Simulation summary

According to rev-vdW-DF2, a neutral missing copper atom in Cu1 Ni4 Ta1 (F$\bar{4}$3m) (24-atom cell) has a density of states within about 0.4 eV of the Fermi level of 0.719 states/eV per atom.
At the HLE17 level, a two-dimensional (2D) nanosheet of Cl6 Ir1 Mn1 (C2) (1 layer) shows a largest spin moment on one atom of 4.310 μB.
According to r2SCAN+SOC, the La1 Mg1 Sn1(100) surface (I4/mmm) (9.1 Å film) (remark: doubtful: it includes the strain energy of another functional's geometry) has a surface energy of 1.07 J/m².
According to r2SCAN+rVV10, a rhodium-on-silicon substitution in Heusler-type Mn$_3$Si (12.5% Rh) (remark: doubtful: the cells may be in different spin or electronic states, so their differences needn't come from the stated change) has a density of states within about 0.4 eV of the Fermi level of 0.641 states/eV per atom, a spin polarisation near the Fermi level of -21.05 %, a net spin moment of the cell of 71 μB and a largest spin moment on one atom of 3.345 μB.
At the GW (G₀W₀@r2SCAN) level, a sulfur-on-oxygen substitution (site 3 of 7) in As2 Hg1 O7 Sr1 (P$\bar{1}$) (7.14% S) shows a calculated widest gap near the Fermi level of 3.152 eV and a calculated gap between filled and empty levels of 3.152 eV.
According to HSE06 hybrid DFT, a neutral missing oxygen atom (site 1 of 5) in Ba2 Cl2 Ni1 O10 Te4 (P$\bar{1}$) (38-atom cell, from the pure elements) has a formation energy of 2.69 eV.
According to EAM (force field), Al1 Pt2 Ti1 (P4/mmm) (remark: doubtful: it relaxed to a cell whose proportions differ from the given one's by over 8%) has an elastic constant C44 of 60.75 GPa, a Poisson's ratio (Hill average) of 0.381, a longitudinal speed of sound in a polycrystal of 4.421 km/s, a transverse speed of sound in a polycrystal of 1.937 km/s and an elastic Debye temperature of 260.8 K.
According to HSE06+D3, ordered W$_{0.5}$Mo$_{0.5}$SSe (P2/m) has a calculated band gap of 1.37 eV. Experimentally, W0.5Mo0.5SSe (alloy, P63/mmc) has an optical gap of 1.74 eV (nanostructure, UV-Vis absorbance).
According to HSE06 hybrid DFT, a (010) film of CdGeN2 (about 14 Å thick (on the ordered crystal's own axes), with Zn for the outermost Cd) has an electron affinity of 4.59 eV.
According to DFT (PBEsol), the Ba1 Fe1 O5 Sr2(010) surface (Immm) (5.8 Å film) has an electron affinity of 4.31 eV.
According to MS0, InGa3AlP4Sb (Pm) (remark: doubtful: the gap is so narrow that the bands may be inverted) has an electron effective mass of 0.12 electron masses.
At the TM level, HfPd2Au (P4/mmm) shows a density of states within about 0.2 eV of the Fermi level of 0.333 states/eV per atom and a mean Fermi velocity of 6.042 10⁵ m/s.
At the r2SCAN+rVV10 level, the (001) surface of MgZrRh (Pnma) (12.2 Å film) shows a work function of 3.52 eV.
According to DFT (PBEsol), Sc3 Te4 (Pbam) has a density of states within about 0.4 eV of the Fermi level of 0.402 states/eV per atom.
At the vdW-DF3-opt2 level, a neutral missing niobium atom in Nb1 Ti1 Zn4 (F$\bar{4}$3m) (24-atom cell) shows a density of states within about 0.4 eV of the Fermi level of 0.825 states/eV per atom.
According to HSE06 hybrid DFT, a palladium-on-tin substitution in stannite-type Cu$_2$ZnSnS$_4$ (1 in 4) has a calculated widest gap near the Fermi level of 0.525 eV and a calculated gap between filled and empty levels of 0.000 eV.
According to r2SCAN meta-GGA, ordered In$_{2.5}$Al$_{0.5}$NAs$_2$ (P3m1) has a lattice constant a of 4.000 Å and a lattice constant c of 19.78 Å.
According to r2SCAN meta-GGA, As1 F4 K1 (C2) has an onset of strong absorption (10 per μm) of 5.529 eV, a reflectance at 589 nm of 4.485 %, a refractive index at 589 nm of 1.537, an extinction coefficient at 589 nm of 0.000, a refractive index at 193 nm of 1.608 and an extinction coefficient at 193 nm of 0.159.
At the DFT (PBEsol) level, Co1 Fe3 Ni4 (R3m) shows a lattice constant a of 2.454 Å and a lattice constant c of 48.52 Å.
According to PET-OMat-S (machine-learned potential), Be4 Fe1 Si1 (F$\bar{4}$3m) has a bulk modulus of 167 GPa.
At the r2SCAN+D3(BJ) level, Al substituting for Ga in hexagonal YGaO3 (P63cm) (1 in 6) shows a calculated widest gap near the Fermi level of 3.813 eV and a calculated gap between filled and empty levels of 3.813 eV.
At the HSE06 hybrid DFT level, a bismuth-on-hafnium substitution in cubic Hf$_3$N$_4$ (1 in 12) shows a calculated widest gap near the Fermi level of 0.597 eV and a calculated gap between filled and empty levels of 0.000 eV. Experimentally, undoped Hf3N4 (cubic (c-Hf3N4), I-43d) has a band gap of 1.8 eV.
At the r2SCAN meta-GGA level, a neutral silver-on-aluminum antisite (6-fold site) in Ag4 Al7 Ca3 (P$\bar{1}$) (28-atom cell, from the pure elements) shows a formation energy of 0.03 eV.
According to r2SCAN meta-GGA, the O1 Pd1 Sc3(110) surface (Cmcm) (12.7 Å film) has a surface energy of 1.42 J/m².